Computed values

MgAl2O4 spinel (space group Fd-3m, No. 227), +0.75% uniaxial strain along [111] by rigid-ion Morse (force field) -> volume 9 Å^3/atom; vs observed: unstrained MgAl2O4 (Fd-3m): volume 9.45 Å³/atom (diffraction)
Np3Tl (space group Pm-3m) by PET-OMat-S (machine-learned potential) -> volume 25 Å^3/atom; vs observed: volume 26.16 Å³/atom (diffraction)
LiCo2IO6 (space group R3, No. 146) by HSE -> volume 10 Å^3/atom
DyPtSb (space group I-4m2) by MACE-MPA-0 (machine-learned potential) -> volume 24 Å^3/atom
Mn3SnGe2 (space group P6/mmm, No. 191) by DFT-LDA -> volume 15 Å^3/atom
B4NP2As (space group Pmm2, No. 25), at 3 GPa by HSE06+D3(BJ) -> volume 13 Å^3/atom
YPd2Zn (space group P63/mmc, No. 194) by r²SCAN -> volume 19 Å^3/atom
ordered HgSe0.5Te0.5 (space group I-42m, No. 121) by Stillinger-Weber (force field) -> volume 31 Å^3/atom
calcite-type InBO3 by GGA-PBEsol -> volume 11 Å^3/atom; vs observed: volume 10.36 Å³/atom (296 K, diffraction)
HfVSb (space group I4/mmm, No. 139), +0.5% biaxial strain in the (110) plane by r²SCAN -> volume 19 Å^3/atom
BaAlBO3F2 (space group P63/m, No. 176), at 4 GPa by r²SCAN -> volume 12 Å^3/atom; vs observed: BaAlBO3F2 (P63/m) at ambient pressure: volume 12.12 Å³/atom (diffraction)
Cs5AuO2Te (space group P4/mmm, No. 123), +1.5% uniaxial strain along [001] by SevenNet-l3i5 (machine-learned potential) -> volume 41 Å^3/atom
Zr5VC6 (space group C2/m), -2.25% biaxial strain in the (001) plane by PET-OMat-S (machine-learned potential) -> volume 12 Å^3/atom
Co2PdGeSi2 (space group P4/mmm, No. 123) by r²SCAN -> volume 12 Å^3/atom
Ag2CdSiSTe3 (space group Cm, No. 8) by revPBE0 -> volume 30 Å^3/atom
ordered CuBS1.5Se0.5 (space group P1, No. 1) by r²SCAN -> volume 15 Å^3/atom
C8H10P2 (space group P21/c, No. 14), at 4 GPa by rVV10 -> volume 9 Å^3/atom
C2H3AuClN (space group P21/m), at 1 GPa by r2SCAN+D3(BJ)+SOC -> volume 13 Å^3/atom
Nb8Au (space group I4/mmm, No. 139), +1% biaxial strain in the (001) plane by HSE12s -> volume 18 Å^3/atom
C2Cl6Zn (space group P21/c, No. 14), at 2 GPa by MACE-MPA-0+D3(BJ) (machine-learned potential) -> volume 22 Å^3/atom
TlF (space group Fm-3m, No. 225) by r²SCAN -> volume 21 Å^3/atom; vs observed: TlF (Pma2): volume 21.63 Å³/atom (diffraction)
FeRhPdMn (space group I-4m2), at 3 GPa by GGA-PBEsol -> volume 13 Å^3/atom
RuIr2Si2 (space group P-3m1, No. 164) by DFT-LDA -> volume 14 Å^3/atom
cubic CaSiO3 perovskite, at 9 GPa by DFT-LDA -> volume 9 Å^3/atom; vs observed: CaSiO3 (P-1) at ambient pressure: volume 13.23 Å³/atom (diffraction)
Al2In2NPAs2 (space group C2, No. 5) by PET-OMAD-S (machine-learned potential) -> volume 21 Å^3/atom
CaCuO2 (space group P21/m), at 6 GPa by r2SCAN+D3(BJ) -> volume 11 Å^3/atom
B5PBi2Sb2 (space group I-4m2, No. 119) by MACE-MPA-0 (machine-learned potential) -> volume 18 Å^3/atom
CaAu5 (space group P6/mmm, No. 191) by PET-OMat-S (machine-learned potential) -> volume 21 Å^3/atom
ZnTe (space group P-3m1, No. 164) by HSE06+D3(BJ) -> volume 27 Å^3/atom; vs observed: ZnTe (F-43m): volume 28.22 Å³/atom (diffraction)
Sn2TiO4 (space group P42/mbc, No. 135), -1.5% uniaxial strain along [110] by GGA-PBEsol -> volume 15 Å^3/atom
Hf3PO (space group Cmcm, No. 63) by r²SCAN -> volume 15 Å^3/atom
Ni3Au2Ga (space group Cmmm, No. 65) by r²SCAN -> volume 13 Å^3/atom